Simulation summary

optB88-vdW run on In4NSbPAs (Cm), ε_[010] = +1.5%, uniaxial finished: cell volume per atom = 26.7 Å3/atom
PBEsol run on rock salt calcia, under biaxial strain of +0.8% in the (111) plane (remark: without LO-TO splitting) finished: highest Γ-point phonon frequency = 265 cm-1 [experimental value: unstrained CaO (Fm-3m): highest zone-centre phonon = 295 cm⁻¹ (infrared dielectric response)]
HSE06 run on MgFe2O3 (C2/m), 1.5 GPa (remark: not the ground state; doubtful) finished: computed band gap E_g = 2.71 eV
DD-r²SCANH run on ordered Cs0.75K0.25H (Pm-3m) finished: computed band gap E_g = 4.01 eV
PBEsol run on Ta4Ni3 (P6/mmm) finished: ΔH_f = -0.23 eV/atom
PBEsol run on ZrSc2Al9 (P-3m1) finished: ΔH_f = -0.48 eV/atom
PBEsol run on BaCu4As2 (Cmmm), 5 GPa finished: near-Fermi-level density of states (DOS, window half-width ≈ 0.2 eV) = 0.362 states/eV per atom
DD-RSH-CAM run on zinc blende ZnTe, +1.5% [001]/[110] shear strain finished: computed direct band gap = 2.360 eV [experimental value: unstrained ZnTe (cubic, F-43m): band gap = 2.2 eV (298 K)]
HSE06 run on ScIn2AlN4 (C2/m) finished: computed band gap E_g = 2.67 eV
evGW0@r²SCAN run on Ba2CdB2O6 (C2/m), +3% strain along [010], no Poisson relaxation finished: computed direct band gap = 5.513 eV
LDA run on AgCuAl2Te4 (I-42m) finished: hole effective mass m_h* harmonically averaged over directions = 0.209 m_0
PBEsol run on fcc platinum finished: Hill-averaged Poisson ratio = 0.394, polycrystalline longitudinal elastic wave velocity v_l = 4.187 km s⁻¹, speed of sound (shear waves, polycrystal) = 1.750 km s⁻¹, Debye temperature from elastic wave velocities = 238.9 K [experimental value: Poisson's ratio = 0.39 (fcc, 293 K), longitudinal speed of sound = 3.96 km/s (298 K), transverse speed of sound = 1681 m/s (polycrystal, 293 K), Debye temperature = 240 K (low-temperature value)]
MACE-MPA-0+D3(BJ) (machine-learned potential) run on In2ZnSnN4 (Pm) finished: lowest zone-centre optic mode frequency (negative when imaginary) = 80.52 cm-1
r2SCAN run on ordered LuTe0.5S0.5 (R3m) finished: theoretical density = 9.198 g/cc, average nearest-neighbor distance ⟨d_NN⟩ = 2.755 Å, lattice constant a = 3.913 Å, lattice parameter c = 20.81 Å, average first-shell bond length around the Lu site = 2.802 Å
AM05 run on NiAgAl4 (P4/mmm) finished: near-Fermi-level density of states (DOS, window half-width ≈ 0.2 eV) = 0.363 states/eV per atom
HSE06 run on PtNiSi (P3m1), ε_[1-100] = +2.4%, uniaxial finished: computed band gap E_g = 0.00 eV [experimental value: unstrained PtNiSi (P-62m): band gap = 0 eV (metallic, no gap)]
PET-MAD-S 1.6+D3(BJ) (machine-learned potential) run on InSbS3 (C2/m), under biaxial strain of -1% in the (100) plane (remark: without LO-TO splitting) finished: highest Γ-point phonon frequency = 329 cm-1
PBEsol run on Li2ScRhO4 (P2/m) (remark: doubtful) finished: average ε_∞ = 5.678, zero-frequency electronic refractive index (directional average) = 2.383
PBEsol run on LaTiO (P4/nmm) finished: computed band gap E_g = 0.00 eV
MACE-MPA-0 (machine-learned potential) run on Mo2AuC (R-3m) finished: ΔH_f = 0.02 eV/atom
SG4 run on YScAu4 (C2/m) finished: lowest zone-centre optic mode frequency (negative when imaginary) = 67.76 cm-1
r2SCAN run on ZrTi2Al2 (P4/mbm) finished: cell volume per atom = 17.8 Å3/atom
LDA+SOC run on NbCd3 (Pm-3m) finished: near-Fermi-level density of states (DOS, window half-width ≈ 0.2 eV) = 0.442 states/eV per atom
PBEsol run on ordered In0.75Al0.25Sb0.25As0.75 (Pmm2), constrained to the In3AlSbP3 lattice finished: lowest zone-centre optic mode frequency (negative when imaginary) = 34.31 cm-1